Simulation summary

[optB88-vdW] rutile GeO2 (P42/mnm), (110) in-plane biaxial strain of -1.5%: volume = 9.7 Å³ per atom [experiment: unstrained GeO2 (P42/mnm): volume 9.20 Å³/atom (diffraction)]
[r²SCAN] Sn2Pb3Si3 (Cmm2): volume = 31.0 Å³ per atom
[r²SCAN+rVV10+SOC] CuGaTeS (Cc): volume = 22.3 Å³ per atom
[PBEsol] wurtzite BeO (P63mc), +1.5% biaxial strain in the (11-20) plane: volume = 7.0 Å³ per atom [experiment: unstrained BeO (P63mc): volume 6.90 Å³/atom (diffraction)]
[WC] MgCd2Se3 (Cmc21): volume = 27.4 Å³ per atom
[PBEsol] Sc5Nb2O12 (C2/m), (100) in-plane biaxial strain of -1.5%: volume = 11.2 Å³ per atom
[r²SCAN] C5Ge2Si3 (R3m): volume = 11.2 Å³ per atom
[r²SCAN] CsCl-type ScCo: volume = 15.5 Å³ per atom [experiment: volume 15.55 Å³/atom (diffraction)]
[r²SCAN] ordered AlAs0.8Sb0.2 (I-4): volume = 24.1 Å³ per atom
[HSE06+D3(BJ)] LiSO3F (C2/m): volume = 12.6 Å³ per atom [experiment: volume 13.50 Å³/atom (diffraction)]
[LDA] SnMoTe4 (Pmmn): volume = 27.9 Å³ per atom
[SevenNet-0+D3(BJ) (machine-learned potential)] Rb2AuF (R-3m): volume = 31.6 Å³ per atom
[r²SCAN+SOC] W2P3 (P-6m2): volume = 15.6 Å³ per atom
[PET-MAD-S 1.6 (machine-learned potential)] Sn2GeSiAs4 (I-42m): volume = 26.1 Å³ per atom
[LDA] V2Ni (Fmmm), +1% biaxial strain in the (010) plane: volume = 11.6 Å³ per atom
[optB88-vdW] δ′-NbN (P63/mmc) (remark: doubtful: the pseudopotential, basis or grid may have caused an error): volume = 11.0 Å³ per atom [experiment: volume 10.55 Å³/atom (diffraction)]
[WC] K3TeH (Pm-3m): volume = 29.4 Å³ per atom
[EAM (force field)] Mg3Pd6Ag2Au (C2/m) (remark: doubtful: it relaxed to a cell whose proportions differ from the given one's by over 8%): volume = 16.6 Å³ per atom
[HSE06] Fe3Pb (P63/mmc): volume = 15.9 Å³ per atom
[GAM] Rb4AuBr3 (Cmmm): volume = 43.7 Å³ per atom
[PET-OMat-S (machine-learned potential)] Cu2InSbO6 (R3): volume = 11.6 Å³ per atom
[HISS] In5AlAs6 (P3m1): volume = 27.0 Å³ per atom
[LDA] Ti4Al3 (P6/mmm): volume = 15.5 Å³ per atom
[optB88-vdW] RuNiCu (P3m1): volume = 12.4 Å³ per atom
[r²SCAN] fergusonite LuNbO4: volume = 11.9 Å³ per atom
[r²SCAN] Lu2TiO5 (C2/c): volume = 12.5 Å³ per atom
[PBEsol] Na2Ga2OSe3 (C2), -0.5% axial strain in the [010] direction: volume = 22.1 Å³ per atom
[PBEsol] ordered Ba0.8Ca0.2Te (R-3m): volume = 39.5 Å³ per atom
[PBEsol] RbMgSbCl6 (P312): volume = 31.2 Å³ per atom
[GAM] Sc2Se2Te (Immm): volume = 28.7 Å³ per atom
[PBEsol] tetragonal Heusler Rh2CoSb: volume = 14.2 Å³ per atom
[r²SCAN] RbCdIrI3BrCl2 (P1): volume = 36.1 Å³ per atom